DFT results

| Formula | Space group | System | Method | Remark | Result | experiment |
|---|---|---|---|---|---|---|
| BiScPb2O6 | Fm-3m | - | WC | - | formation energy per atom -1.62 eV per atom | - |
| rock-salt BaO | - | - | DFT (PBEsol) | - | conduction-band effective mass 0.49 m₀ | BaO (phase not stated): electron mass = 0.59 m_e (600 K, Hall mobility) |
| CuTi3 | Pm-3m | (110) biaxial strain, ε = -1% | EAM (force field) | - | V/N 16.2 Å3/atom | unstrained CuTi3 (P4/mmm): volume = 15.53 Å³/atom (diffraction) |
| GaMg | C2/m | +0.8% strain applied along the [001] axis | DFT (r2SCAN) | - | c-axis length 4.861 Å | - |
| FeYB | P4/nmm | - | DFT (r2SCAN) | doubtful: it relaxed to a cell whose proportions differ from the given one's by over 8% | net magnetic moment μ 0.54 μ_B/atom | - |
| CoLa2CaO6 | R-3 | - | HSE12 | - | largest on-site spin moment 1.080 Bohr magnetons | - |
| ordered SnTaTe0.25Se0.75 | I4mm | - | HSE06+D3(BJ) | - | V/N 21.4 Å3/atom | - |
| Y4AuZn | P4/mmm | - | hybrid DFT (HSE06) | doubtful: it includes the strain energy of another functional's geometry | formation energy per atom -0.39 eV per atom | - |
| C10H6Br2AgI4N2 | P-1 | under an applied pressure of 3 GPa | HSE06+D3(BJ) | - | V/N 15.2 Å3/atom | - |
| HfS2Br2 | C2/m | - | CAM-B3LYP | - | theoretical bandgap energy 5.53 eV | - |
| EuCu2Si2 | I4/mmm | at 8 GPa | DFT (PBEsol) | - | electronic density of states near the Fermi level (within about 0.2 eV) 1.252 states/eV per atom; spin polarisation near the Fermi level 76.30 %; largest on-site spin moment 6.364 Bohr magnetons | - |
| CuHgBeS3 | Imm2 | - | DFT-LDA | doubtful: it includes the strain energy of another functional's geometry | formation energy per atom -0.50 eV per atom | - |
| Hg3Pb2SSe4 | R3m | - | DFT-LDA | - | conduction-band effective mass 0.17 m₀ | - |
| BiPO4 | I41/amd | - | DFT (r2SCAN) | - | formation energy per atom -2.11 eV per atom | BiPO4 (monoclinic, P21/c): formation enthalpy = -1173 kJ/mol |
| Ta3ZrC4 | Pm-3m | - | TM | - | V/N 11.4 Å3/atom | - |
| Au3Pt3Mn2 | Pmmm | - | DFT-LDA | - | electronic density of states near the Fermi level (within about 0.2 eV) 0.245 states/eV per atom; spin polarisation near the Fermi level 64.65 %; largest on-site spin moment 3.837 Bohr magnetons | - |
| ZnCa3O | Pm-3m | (110) biaxial strain, ε = +1% | MACE-MPA-0 (machine-learned potential) | - | V/N 23.1 Å3/atom | - |
| VW3S6Se2 | P3m1 | - | optB88-vdW | doubtful: it includes the strain energy of another functional's geometry | formation energy per atom -0.90 eV per atom | - |
| AgAuTi2 | Pmm2 | - | SCAN+rVV10 | - | net magnetic moment μ 0.56 μ_B/atom | - |
| C16H4Cl4N4 | P-1 | under an applied pressure of 1.5 GPa | rVV10 | - | conduction-band effective mass 1.83 m₀ | - |
| V2Ca3O8 | C2/m | -2.25% [010] uniaxial strain, lateral dimensions fixed | HLE16 | doubtful | conduction-band effective mass 3.19 m₀ | - |
| V5Mo3 | P4/mmm | +2.4% uniaxial strain along [001] | optB86b-vdW | - | theoretical bandgap energy 0.00 eV | - |
| Li2RbBrCl2 | Immm | -1.6% strain applied along the [010] axis | TASK | - | conduction-band effective mass 0.47 m₀ | - |
| Cr | Im-3m | +0.5% biaxial strain in the (001) plane | DFT (PBEsol) | doubtful: two programs disagree under PBEsol | extinction coefficient k at 589 nm 4.184; extinction coefficient k at 193 nm 1.623 | - |